LT-TiPtGe, +0.75% uniaxial strain along [110] by PET-OMAD-S (machine-learned potential) → total energy per atom referenced to zero strain 0.519 meV atom⁻¹, σ (uniaxial, tension positive) 1.271 GPa
HfO₂ (hafnium oxide) (space group No. 137) by PBEsol (remark: without LO-TO splitting) → highest-frequency Γ mode without LO–TO splitting 665 cm⁻¹; vs observed: HfO2 (P21/c): highest zone-centre phonon 773 cm⁻¹ (Raman scattering)
AgPdAl₂ (space group No. 225) by HSE06 → electronic density of states near the Fermi level (within about 0.2 eV) 0.167 states/eV per atom
HfSn2S5Se (space group Cm), -1.5% uniaxial strain along [001] by r²SCAN+D3(BJ) (remark: without LO-TO splitting) → highest-frequency Γ mode without LO–TO splitting 334 cm⁻¹
SbP₃S₂Se₄ (space group No. 8) by HSE06+D3(BJ) → calculated bandgap 0.5 eV
CaHfSe3 (space group P-1) by optPBE-vdW (remark: doubtful) → effective mass of electrons 0.35 m_e
cadmium gallate spinel by r2SCAN → average volume per atom 12 Å³/atom
HfZrInAl (space group No. 99), on the lattice of HfTiInAl by PBEsol → ρλ perpendicular to the c-axis 8.109 10⁻¹⁶ Ω m²
Au₂ZrAl (space group No. 123) by HSE06 → calculated bandgap 0.0 eV
InGa₃P₃Sb (space group No. 6) by r2SCAN (remark: doubtful: the gap is so narrow that the bands may be inverted) → reciprocal of the direction-averaged inverse hole effective mass 0.133 m_e
ordered Ta₀.₆Nb₀.₄ (space group No. 166) by r2SCAN → density 13.44 g/cc, mean nearest-neighbour distance 2.818 Å, cell length a 4.681 Å, unit-cell parameter c 14.23 Å, mean Nb-site bond distance (CN = 8) 2.845 Å
Mo₃Ni (space group No. 223) by MACE-MPA-0 (machine-learned potential) → aggregate compressional wave velocity VP 6.426 km/s, polycrystalline transverse sound velocity 3.106 km/s, Debye temperature (elastic) 424.6 K